DFT results

1. monoclinic Fe3O12H5P2 [Cm]: r2SCAN+U+rVV10 computed least direct gap 2.71 eV
2. orthorhombic SiO2 (silica) [Pbca]: DFT-r2SCAN shear modulus 208 GPa, Young's modulus 504 GPa [lab value: SiO2 (P3121): shear modulus = 44.3 GPa (295 K, Voigt-Reuss-Hill average of measured elastic constants); SiO2 (amorphous): Young's modulus = 69 GPa (298 K)]
3. monoclinic YGe3N5 [P2_1/c]: PET-MAD, harmonic, on a structure that the potential relaxed and DFT didn't lowest optical phonon at Γ (negative if imaginary) by a learned potential 79 cm⁻¹, highest phonon at Γ without the LO shift by a learned potential 932 cm⁻¹, lowest phonon among the waves that double the cell (negative if imaginary) by a learned potential 25 cm⁻¹, most imaginary phonon (negative, or 0 if there is none) by a learned potential 0 cm⁻¹, top of the phonon spectrum by a learned potential 943 cm⁻¹, mean phonon frequency by a learned potential 430 cm⁻¹
4. monoclinic Co2Ca3O5 [C2/m]: r2SCAN+U density 4.40 g/cm³, energy above competing phases 53 meV/atom
5. orthorhombic Ag3VO4 (silver orthovanadate) [P2_12_12_1]: DFT-r2SCAN density 6.21 g/cm³, energy above competing phases 28 meV/atom, cohesive energy 4.32 eV/atom
6. rhombohedral AlTlPm2Li4 [R-3m]: DFT-r2SCAN shear modulus 33.9 GPa, Young's modulus 81 GPa
7. tetragonal PtPdMn (102) surface [P4/mmm]: DFT-r2SCAN surface energy 2.0 J/m2
8. monoclinic CrPtZnO3 [Cm]: r2SCAN+U volume 11 Å³/atom